{"formula": "tetragonal Zr2VMnGe2", "sg": "P-4m2", "xc": "PBEsol", "remark": "doubtful", "C44 [GPa]": 77.56, "Poisson's ratio ν_H in the Hill approximation": 0.289}
{"formula": "tetragonal NbN", "sg": "I41md", "xc": "SevenNet-l3i5 (machine-learned potential)", "C44 [GPa]": 109.3, "Poisson's ratio ν_H in the Hill approximation": 0.274, "v_L (polycrystal) [km/s]": 7.527, "polycrystalline transverse sound velocity [km/s]": 4.201, "Debye temperature Θ_D from the average sound velocity [K]": 624.7, "lab value": "NbN (hexagonal epsilon-NbN, P63/mmc): Poisson's ratio = 0.272 (ceramic, 300 K, ultrasonic interferometry), longitudinal speed of sound = 8.77 km/s (ceramic, 300 K, ultrasonic interferometry), transverse speed of sound = 4.91 km/s (ceramic, 300 K, ultrasonic interferometry), Debye temperature = 738 K (ceramic, 300 K, from elastic constants, ultrasonic interferometry)"}
{"formula": "rhombohedral ordered HgSe0.5Te0.5", "sg": "R3m", "xc": "PBEsol", "C44 [GPa]": 12.07, "Poisson's ratio ν_H in the Hill approximation": 0.363, "v_L (polycrystal) [km/s]": 2.841, "polycrystalline transverse sound velocity [km/s]": 1.318, "Debye temperature Θ_D from the average sound velocity [K]": 139.6}
{"formula": "tetragonal Ba5AgZn4", "sg": "P4/mmm", "xc": "PET-MAD-S 1.6 (machine-learned potential)", "C44 [GPa]": 14.26, "Poisson's ratio ν_H in the Hill approximation": 0.274, "v_L (polycrystal) [km/s]": 2.932, "polycrystalline transverse sound velocity [km/s]": 1.635, "Debye temperature Θ_D from the average sound velocity [K]": 167.8}